Sc6PdSi2 (P31m, No. 157), point defect Bi_Si, 1 out of 6
functional: vdW-DF3-opt2
remark: doubtful: it includes the strain energy of another functional's geometry
substitution energy E_sub: 0.05 eV

PbHgSSe (P3m1, No. 156), point defect Ga_Pb, 1 out of 9
functional: DFT (r2SCAN)
remark: doubtful
substitution energy E_sub: 0.77 eV

Sc2Te3 (scandium sesquitelluride) (P-1, No. 2), point defect V_Te (q = 0) (site 1 of 6), 40-atom host supercell
functional: N12
remark: doubtful: the moment doesn't fit the electron count, so bands are partly filled on this k-mesh
total spin moment m_s of the cell: 0.573 μ_B
largest local spin magnetic moment μ_spin: 0.093 μ_B

Mg5S4Se (I4/mmm), (100) surface, 5.6 Å film
functional: DFT (PBEsol)
E_vac − E_CBM: 4.07 eV

B7N5P2 (R3m), Te substituting for P (site 1 of 2), 16.7% Te
functional: DFT (r2SCAN)
lattice constant a: 2.737 angstrom
unit-cell edge length c: 49.19 angstrom
average of the 4 shortest interatomic distances from the doping site: 2.148 angstrom
relative change in volume per atom: 2.325 %

WMoSSe3 (P2/m, No. 10), ultrathin sheet, 1L
functional: r²SCAN+D3(BJ)
calculated energy gap: 1.62 eV

Mg4Ag2Au4InHg (P2/m, No. 10)
functional: PET-MAD-S 1.6 (machine-learned potential)
heat of formation: -0.38 eV atom⁻¹

Ni4Cu3Al7 (Amm2)
functional: DFT (PBEsol)
K_0: 156 GPa

HfSSe, neutral Se-on-Hf antisite (next to 2 S and 4 Se) in a sheet, 36-atom cell
functional: DFT (r2SCAN)
ionization energy: 6.34 eV

Cu2ZnGeTe4 (I-42m, No. 121), point defect Zr_Zn, 1 out of 4
functional: DFT (r2SCAN)
remark: doubtful
total spin moment m_s of the cell: 0.461 μ_B
largest local spin magnetic moment μ_spin: 0.237 μ_B

L21 MnFe2Si, point defect Pb_Mn, 1 out of 8
functional: DFT (PBEsol)
lattice constant a: 5.579 angstrom
average of the 8 shortest interatomic distances from the doping site: 2.512 angstrom
relative change in volume per atom: 3.273 %

KBiS2 (potassium bismuth disulfide) (P-3m1, No. 164), (10-10) surface, 7.0 Å thin film
functional: hybrid DFT (HSE06)
calculated energy gap: 2.48 eV
expt.: bulk KBiS2 (R-3m): band gap 1.55 eV (powder, diffuse reflectance)